## BaSrTi2O6 [Imm2], +2.4% uniaxial strain along [100]
DFT-PBEsol results
computed band gap: 2.14 eV
experimental value: Ba0.5Sr0.5TiO3 (alloy, Pm-3m): optical gap = 3.96 eV (film)

## TaNb3O8 [Cmmm], +1% biaxial strain in the (001) plane
SevenNet-l3i5 (machine-learned potential) results
volume per atom: 12.3 Å^3/atom

## Zn4Te3Se [P-43m]
DFT-r2SCAN results
E_form: -0.62 eV per atom

## L21 Pd2MnSb
DFT (LDA) results
magnetic moment: 1.06 μ_B/atom
experimental value: saturation moment per atom = 1.1 μB (powder)